[r2SCAN meta-GGA] In2Ga4AlSb7 in R3m, ε_biax = +3% in the (11-20) plane: unit-cell parameter a = 4.514 Å, lattice parameter c = 78.28 Å, mass per unit volume = 5.123 g/cm^3, mean nearest-neighbour distance = 2.725 Å, minimum first-shell distance around In = 2.799 Å, maximum first-shell In–neighbour separation r_max = 2.897 Å
[r2SCAN meta-GGA] Cd4PbTe5 in R-3m: unit-cell parameter a = 4.356 Å, lattice parameter c = 53.51 Å, mass per unit volume = 7.334 g/cm^3, mean nearest-neighbour distance = 3.059 Å, minimum first-shell distance around Cd = 3.031 Å, maximum first-shell Cd–neighbour separation r_max = 3.075 Å
[DFT (PBEsol)] L12 Ni3Al, +1.6% strain applied along the [111] axis: unit-cell parameter a = 3.531 Å, mass per unit volume = 7.664 g/cm^3, mean nearest-neighbour distance = 2.480 Å, minimum first-shell distance around Ni = 2.480 Å, maximum first-shell Ni–neighbour separation r_max = 2.512 Å, average Poisson strain = -0.318 %; vs lab value: unstrained Ni3Al (Pm-3m): density = 7.5 g/cm³; unstrained Ni3Al (γ', Pm-3m): a = 3.57 Å
[r2SCAN+rVV10] Pd2Se3 in R-3m, at 1 GPa: unit-cell parameter a = 3.698 Å, lattice parameter c = 23.72 Å, mass per unit volume = 7.977 g/cm^3, mean nearest-neighbour distance = 2.522 Å, minimum first-shell distance around Pd = 2.485 Å, maximum first-shell Pd–neighbour separation r_max = 2.668 Å
[r2SCAN meta-GGA] monoclinic ZrO2 in P21/c, -3% strain applied along the [001] axis: unit-cell parameter a = 5.147 Å, lattice parameter b = 5.282 Å, lattice parameter c = 5.172 Å, mass per unit volume = 5.887 g/cm^3, mean nearest-neighbour distance = 2.086 Å, minimum first-shell distance around O = 2.056 Å; vs lab value: ZrO2 (P21/c): a = 5.147, b = 5.205, c = 5.319 Å (powder XRD, on the paper's own axes); unstrained ZrO2 (baddeleyite, P21/c): density = 5.82 g/cm³ (measured specific gravity, natural mineral)
[r2SCAN meta-GGA] BAlN2 in Pca21, ε_biax = -3% in the (001) plane: unit-cell parameter a = 4.665 Å, lattice parameter b = 5.702 Å, lattice parameter c = 4.547 Å, mass per unit volume = 3.613 g/cm^3, mean nearest-neighbour distance = 1.626 Å, minimum first-shell distance around B = 1.552 Å
[r2SCAN meta-GGA] RbMg2Zn2As3 in P-4m2: unit-cell parameter a = 4.279 Å, lattice parameter c = 10.49 Å, mass per unit volume = 4.231 g/cm^3, mean nearest-neighbour distance = 2.704 Å
[DFT (PBEsol)] ordered Au4AgIn0.5Ga0.5 in C2/m, C2/m ordering: unit-cell parameter a = 8.252 Å, lattice parameter b = 8.363 Å, lattice parameter c = 6.291 Å, mass per unit volume = 15.96 g/cm^3, mean nearest-neighbour distance = 2.821 Å
[r2SCAN meta-GGA] AlBiS in Cmc21, ε_biax = -2% in the (001) plane: unit-cell parameter a = 3.383 Å, lattice parameter b = 15.11 Å, lattice parameter c = 6.282 Å, mass per unit volume = 5.544 g/cm^3, mean nearest-neighbour distance = 2.419 Å, minimum first-shell distance around Al = 2.261 Å
[HSE06 hybrid DFT] ordered Mg0.75Zn0.25Se0.25S0.5Te0.25 in Pmm2, Pmm2 atomic arrangement with 57% mixed pairs: unit-cell parameter a = 4.127 Å, lattice parameter b = 4.175 Å, lattice parameter c = 11.67 Å, mass per unit volume = 3.378 g/cm^3, mean nearest-neighbour distance = 2.490 Å
[r2SCAN meta-GGA] Mn3WO6 in R-3 (remark: not the ground state): unit-cell parameter a = 8.867 Å, lattice parameter c = 10.45 Å, mass per unit volume = 6.229 g/cm^3, mean nearest-neighbour distance = 1.973 Å, minimum first-shell distance around O = 1.935 Å, maximum first-shell O–neighbour separation r_max = 2.323 Å; vs lab value: a = 8.893, c = 10.478 Å (diffraction)
[r2SCAN meta-GGA] AgCNSe in Pnnm, ε_biax = -2.4% in the (010) plane: unit-cell parameter a = 7.095 Å, lattice parameter b = 11.52 Å, lattice parameter c = 4.229 Å, mass per unit volume = 4.090 g/cm^3, mean nearest-neighbour distance = 1.581 Å, minimum first-shell distance around N = 1.170 Å
[r2SCAN meta-GGA] InB3P3As in Cm, ε_biax = -1% in the (001) plane: unit-cell parameter a = 12.86 Å, lattice parameter b = 3.407 Å, lattice parameter c = 6.169 Å, mass per unit volume = 4.288 g/cm^3, mean nearest-neighbour distance = 2.058 Å, minimum first-shell distance around In = 2.372 Å
[r2SCAN+D3(BJ)] MgSn3O4 in P4mm: unit-cell parameter a = 3.823 Å, lattice parameter c = 9.473 Å, mass per unit volume = 5.331 g/cm^3, mean nearest-neighbour distance = 2.123 Å, minimum first-shell distance around Sn = 2.195 Å, maximum first-shell Sn–neighbour separation r_max = 2.255 Å
[r2SCAN meta-GGA] Mo2Al3 in I4/mmm, pressure: 1.5 GPa: unit-cell parameter a = 3.313 Å, lattice parameter c = 13.76 Å, mass per unit volume = 5.997 g/cm^3, mean nearest-neighbour distance = 2.633 Å, minimum first-shell distance around Mo = 2.548 Å, maximum first-shell Mo–neighbour separation r_max = 2.907 Å
[r2SCAN meta-GGA] Sc5SiTe4 in I4/m: unit-cell parameter a = 9.246 Å, lattice parameter c = 5.774 Å, mass per unit volume = 5.136 g/cm^3, mean nearest-neighbour distance = 2.754 Å
[r2SCAN+D3(BJ)] HfSnSe2Te2 in Pm: unit-cell parameter a = 6.990 Å, lattice parameter b = 3.828 Å, lattice parameter c = 13.21 Å, mass per unit volume = 6.677 g/cm^3, mean nearest-neighbour distance = 2.754 Å, β (conventional cell) = 90.36 °
[HSE06 hybrid DFT] BaAg2SiSe2Te2 in Fmm2: unit-cell parameter a = 10.16 Å, lattice parameter b = 10.71 Å, lattice parameter c = 8.654 Å, mass per unit volume = 5.604 g/cm^3, mean nearest-neighbour distance = 2.606 Å, minimum first-shell distance around Si = 2.263 Å
[r2SCAN+D3(BJ)] ordered SnS1.25Te0.75 in P3m1, +2% strain applied along the [1-100] axis: unit-cell parameter a = 3.870 Å, lattice parameter c = 24.84 Å, mass per unit volume = 5.320 g/cm^3, mean nearest-neighbour distance = 2.702 Å, minimum first-shell distance around Sn = 2.603 Å, maximum first-shell Sn–neighbour separation r_max = 2.905 Å
[HSE06 hybrid DFT] Mg2ZrPbO6 in R3, +2% biaxial strain in the (0001) plane: unit-cell parameter a = 5.429 Å, lattice parameter c = 14.09 Å, mass per unit volume = 6.138 g/cm^3, mean nearest-neighbour distance = 2.073 Å, minimum first-shell distance around Mg = 2.077 Å, maximum first-shell Mg–neighbour separation r_max = 2.215 Å
[HSE06+D3] SeO2 in Pmc21, pressure: 4 GPa: unit-cell parameter a = 4.980 Å, lattice parameter b = 4.398 Å, lattice parameter c = 7.068 Å, mass per unit volume = 4.761 g/cm^3, mean nearest-neighbour distance = 1.677 Å, minimum first-shell distance around O = 1.623 Å; vs lab value: SeO2 (selenolite, tetragonal, P42/mbc) at ambient pressure: density = 4.161 g/cm³ (299 K, X-ray diffraction)
[r2SCAN+rVV10] TiZrVTe6 in Cm, -0.8% biaxial strain in the (001) plane: unit-cell parameter a = 14.75 Å, lattice parameter b = 3.783 Å, lattice parameter c = 9.463 Å, mass per unit volume = 6.343 g/cm^3, mean nearest-neighbour distance = 2.775 Å, minimum first-shell distance around Zr = 2.841 Å
[r2SCAN meta-GGA] TaNb2VN4 in Pmm2, pressure: 3 GPa: unit-cell parameter a = 2.900 Å, lattice parameter b = 5.641 Å, lattice parameter c = 5.004 Å, mass per unit volume = 9.609 g/cm^3, mean nearest-neighbour distance = 2.165 Å, minimum first-shell distance around Ta = 2.155 Å
[HSE06 hybrid DFT] AlVO4 in Cmcm: unit-cell parameter a = 5.487 Å, lattice parameter b = 8.090 Å, lattice parameter c = 5.838 Å, mass per unit volume = 3.638 g/cm^3, mean nearest-neighbour distance = 1.728 Å
[r2SCAN+D3(BJ)] NbSiSe in P4/nmm: unit-cell parameter a = 3.418 Å, lattice parameter c = 9.323 Å, mass per unit volume = 6.096 g/cm^3, mean nearest-neighbour distance = 2.582 Å, minimum first-shell distance around Se = 2.705 Å, maximum first-shell Se–neighbour separation r_max = 2.705 Å
[r2SCAN meta-GGA] MgLaPd in C2/m, pressure: 2 GPa: unit-cell parameter a = 11.62 Å, lattice parameter b = 4.693 Å, lattice parameter c = 5.439 Å, mass per unit volume = 6.158 g/cm^3, mean nearest-neighbour distance = 2.754 Å, mean distance d_avg of the 9 nearest atoms from the Pd site = 2.927 Å
[HSE06+D3] C14H18Au2Cl4N2 in C2/m, +0.75% biaxial strain in the (001) plane: unit-cell parameter a = 17.75 Å, lattice parameter b = 6.849 Å, lattice parameter c = 8.111 Å, mass per unit volume = 2.692 g/cm^3, mean nearest-neighbour distance = 1.300 Å, minimum first-shell distance around Cl = 2.283 Å; vs lab value: C14H18Au2Cl4N2 (C2/m): a = 17.773, b = 6.84, c = 8.373 Å (single crystal, 298 K, single-crystal X-ray diffraction, on the paper's own axes)
[DFT (PBEsol)] NiGeO2 in P1, pressure: 4 GPa: unit-cell parameter a = 4.196 Å, lattice parameter b = 4.831 Å, lattice parameter c = 5.103 Å, mass per unit volume = 6.610 g/cm^3, mean nearest-neighbour distance = 1.846 Å, minimum first-shell distance around O = 1.807 Å
[r2SCAN meta-GGA] Ag3GeS4 in Pmn21, -2% uniaxial strain along [001]: unit-cell parameter a = 7.799 Å, lattice parameter b = 6.970 Å, lattice parameter c = 6.521 Å, mass per unit volume = 4.914 g/cm^3, mean nearest-neighbour distance = 2.328 Å, minimum first-shell distance around Ge = 2.227 Å
[r2SCAN meta-GGA] Ca2SnPbAsP in P4mm, ε_biax = +3% in the (001) plane: unit-cell parameter a = 4.382 Å, lattice parameter c = 8.947 Å, mass per unit volume = 4.949 g/cm^3, mean nearest-neighbour distance = 2.666 Å, minimum first-shell distance around As = 2.637 Å, maximum first-shell As–neighbour separation r_max = 3.100 Å
[r2SCAN+D3(BJ)] C14H8S6 in P21/c, pressure: 4 GPa: unit-cell parameter a = 7.174 Å, lattice parameter b = 5.641 Å, lattice parameter c = 30.32 Å, mass per unit volume = 2.022 g/cm^3, mean nearest-neighbour distance = 1.275 Å, minimum first-shell distance around C = 1.072 Å; vs lab value: C14H8S6 (P21/c): a = 7.829 Å (single crystal, 298.1 K, single-crystal X-ray diffraction, on the paper's own axes)
[r2SCAN meta-GGA] Cu2ZnGeSTe3 in Cm, ε_biax = +1.2% in the (001) plane: unit-cell parameter a = 8.328 Å, lattice parameter b = 8.403 Å, lattice parameter c = 7.048 Å, mass per unit volume = 5.635 g/cm^3, mean nearest-neighbour distance = 2.412 Å, minimum first-shell distance around Cu = 2.280 Å